Computed values

- zabuyelite (Li2CO3) in C2/c, -2.25% biaxial strain in the (100) plane, other dimensions held: GLLB-SC (remark: doubtful) hole effective mass (harmonic mean over directions) 6.862 m_0
- MoTe4Ti in P-6m2, [1-100] axis strained by +2%, remaining dimensions unchanged: rev-vdW-DF2 ⟨dNN⟩ 2.762 Å, smallest first-neighbour distance of titanium 2.773 Å, longest Ti–neighbour distance in the first coordination sphere 2.776 Å
- KLaO6Ti2 in Fm-3m: LDA+U computed bandgap energy 2.11 eV
- Mg2O3Zn in P3m1, P3m1 chemical order, 17% hetero-pairs: MACE-MPA-0 (machine-learned potential) total energy with respect to the P3m1 configuration with 33% unlike-atom pairs 2.593 meV/atom
- Ag4AuCuSn2 in Amm2: DFT (PBEsol) volume per atom 17.6 Å3/atom
- P2PbSi in R3m, biaxial ε∥ = +1.6%, (0001) plane: PET-MAD-S 1.6+D3(BJ) (machine-learned potential) volume per atom 27.3 Å3/atom
- Al2Ga5LaO12 in R3: MACE-MPA-0 (machine-learned potential) softest optical mode frequency at q = 0 (negative if unstable) 97.78 cm⁻¹
- CuCl2, sheet, +3% uniaxial strain in its plane, at right angles to a shortest lattice vector: HSE06 hybrid DFT (remark: doubtful) magnetic moment 0.33 μB per atom
- Li3S4V in P-43m: DFT-LDA computed min. direct gap 2.135 eV
- MoSi6W2 in C222: DFT (PBE) ΔHf -0.33 eV atom⁻¹
- ordered Mg0.5Cd0.5Te in P-4m2: SevenNet-l3i5 (machine-learned potential) volume per atom 35.4 Å3/atom
- CaKNbO6W in F-43m: DFT (PBE) average DOS within approximately ±0.2 eV of the Fermi level 0.243 states/eV per atom
- wurtzite indium nitride in P6_3mc, (11-20) biaxial strain, ε∥ = +1%, ε⊥ = 0: SevenNet-l3i5+D3(BJ) (machine-learned potential) softest optical mode frequency at q = 0 (negative if unstable) 84.64 cm⁻¹
- ordered Ta1.5Nb0.5TiC3 in Pm, biaxial ε∥ = +0.75%, (001) plane: SevenNet-l3i5 (machine-learned potential) volume per atom 11.0 Å3/atom
- ordered LiCl0.75Br0.25 in C2/m, biaxial ε∥ = -2.4%, (010) plane: DFT (PBEsol) (remark: doubtful) hole effective mass (harmonic mean over directions) 1.129 m_0
- Bi2InSbTe6, 2D slab, under an in-plane biaxial strain of +0.5%: HSE06 hybrid DFT (remark: doubtful: the step to a band edge, which was taken from another method's bands, may not hold here) computed bandgap energy 1.06 eV
- Ga2O5Si in Pnma: DFT (PBE) effective mass of electrons 0.34 m_0
- ordered Cd0.5Hg0.5Se in P-4m2: MS2 volume per atom 29.0 Å3/atom
- MnV in P-6m2: r2SCAN meta-GGA average DOS within approximately ±0.2 eV of the Fermi level 1.226 states/eV per atom, average electron speed at the Fermi level 3.220 10⁵ m/s, degree of spin polarisation around EF -8.44 %, highest spin moment of any atom 2.734 μB
- CdSb2 in P21/m: PET-MAD-S 1.6 (machine-learned potential) volume per atom 28.4 Å3/atom
- elpasolite F6GaKRb2: WC volume per atom 16.8 Å3/atom
- Al2GaN3 in Cm: DFT (PBE) computed bandgap energy 3.15 eV; vs measured: Al2GaN3 (alloy, P63mc): band gap 4.87 eV (film, optical transmittance and reflectance)
- ordered In0.5GaAl0.5O3 in Cm: HSE06@PBE computed bandgap energy 4.08 eV
- SnGeO4 in Cmmm, +2.4% uniaxial strain along [010], other dimensions held: DFT (PBEsol) elastic strain energy 7.571 meV/atom, tension-positive uniaxial stress 9.386 GPa